Within the study of adsorption in HSE06+D4 (starting from r2SCAN's structures), the (010) face of Ti₂B₃ (Cmcm) is found to have a HSE06+D4 adsorption energy of hydrogen of -0.94 eV, an adsorption energy E_ads of CO calculated using HSE06 with the D4 dispersion correction of -4.30 eV and an E_ads(H) − E_ads(CO) (HSE06+D4) of 3.35 eV.
Within HSE06, Tl₃TaS₄ (I4̄3m) is found to have a calculated minimum direct band gap of 3.27 eV and a calculated band gap with SOC of 2.68 eV. Measurements on it find an optical gap of 2.6 eV (optical transmittance edge) and a band gap of 2.6 eV.
The (102) face of BaZnBiAs (I4/mmm) was studied in r2SCAN+rVV10, where its surface formation energy equals 0.7 J m⁻².
The (001) face of Dy₃Fe₂B₂N₃ (I4/mmm) (nonmagnetic calculation) was studied in r2SCAN, where its surface formation energy equals 1.2 J m⁻².
Within r2SCAN, the (201) face of Y₈Sc₇InO₂₄ (P1̄) is found to have a surface formation energy of 1.4 J m⁻².
Within r2SCAN, Gd₂Zn₁₇ (R3̄m) is found to have a crystallographic density D_x of 8.00 g/cm3, a decomposition energy ΔE_d (compound minus competing phases) of -19 meV atom⁻¹, an energy of cohesion of 2.01 eV per atom and a D(E_F) of 0.22 per eV per atom.
A neutral Va_Al center in PtCu₅Al₂ (P4̄m2) (aluminum-rich environment) was studied in r2SCAN, where its energy of formation equals 2.2 eV.
The (0001) face of In₆WO₁₂ (R3̄) was studied in r2SCAN+rVV10, where its semilocal electron affinity χ = E_vac − E_C equals 4.62 eV and its semilocal ionisation potential IP = E_vac − E_V equals 7.37 eV.
Within r2SCANh, Mg8Ge7CAs12P4 (P1) is found to have a volume of 23 Å3/atom.
The (110) face of G-phase Hf₆Co₇Al₁₆ was studied in r2SCAN+rVV10, where its surface formation energy equals 2.3 J m⁻².
ZnSiAsP (I2₁2₁2₁) was studied in r2SCAN+rVV10, where its volume equals 20 Å3/atom.
Lu₃SbO₇ (Cmcm) was studied in HSEsol, where its calculated band gap E_g equals 4.8 eV.
CdZn₄S₅ (P3m1) was studied in r2SCAN+rVV10, where its volume equals 20 Å3/atom.
Within the study of a defect (r2SCAN+rVV10, against HSE06's band edges), an In_Pb center in PbS (lead sulfide) (Pnma) is found to have an energy of formation of the defect with the Fermi energy at the gap centre, in the growth limit that favours it of 0.31 eV.
BaGaAlS4 (P4/nbm) was studied in r2SCAN+rVV10, where its G equals 21 GPa and its Young's modulus equals 54 GPa.
Within r2SCAN+D4, the (0001) face of CdI2-type zirconium ditelluride is found to have a work function of 5.0 eV.
Ba₂NiScPO₃ (P4/nmm) was studied in r2SCAN, where its calculated band gap E_g equals 0.0 eV.
Within r2SCAN, Hf3Zn3C (Fd-3m) is found to have a total magnetic moment per atom of 0.0 μ_B/atom.
Zr3MoN6 (Cmc21) was studied in r2SCAN, where its volume equals 12 Å3/atom.
Within r2SCAN, Tm₄Ge₃Si (Pmm2) is found to have a G of 65 GPa and a Young's modulus of 159 GPa.
PdAl (P2₁3) was studied in r2SCAN, where its minimum swap energy ΔE_swap over pairs of unlike atoms equals 2.54 eV.
Within r2SCAN, the (011) face of Ag₁₆Cu₈RuO₄(PO₄)₇ (P1) is found to have a surface formation energy of 0.5 J m⁻².
Within r2SCAN, MgCN₂ (magnesium cyanamide) (I4̄2d) is found to have a volume of 14 Å3/atom.
Within r2SCAN+rVV10, Th₃AsSe₂ (C2/c) is found to have a total magnetic moment per atom of 0.0 μ_B/atom.
Be₁₅GaSn₁₆P₃₂ (P4̄) was studied in HSEsol, where its volume equals 19 Å3/atom.
Within RPBE, the (011̄8) face of Zr₄CN₃ (R3̄m) (slab: large) is found to have a *CO adsorption energy ΔE from RPBE of -0.49 eV.
Within r2SCAN, CaHo₈Cu₈Pb₇ (Fmm2) is found to have a volume of 23 Å3/atom.
cubic Pt₃Al was studied in r2SCAN, where its crystallographic density D_x equals 17.28 g/cm3, its decomposition energy ΔE_d (compound minus competing phases) equals 17 meV atom⁻¹, its energy of cohesion equals 5.88 eV per atom and its D(E_F) equals 0.69 per eV per atom. Measurements on Pt3Al (phase not stated) find a density of 17.453 g/cm³ (X-ray).
Fe₂Rh₅Ge (Pbam) was studied in r2SCAN, where its total magnetic moment per atom equals 1.2 μ_B/atom.
Within r2SCAN, Cd₂SiO₄ (cadmium orthosilicate) (Pnma) is found to have a G of 43 GPa and a Young's modulus of 115 GPa.
Within r2SCAN+rVV10, tetragonal thallium indium diselenide is found to have a volume of 28 Å3/atom. In the lab, TlInSe2 (I4/mcm) shows a volume of 27.77 Å³/atom (diffraction).
Cs₃Eu₄AgMo₈O₃₂ (C2) was studied in r2SCAN, where its G equals 13 GPa and its Young's modulus equals 34 GPa.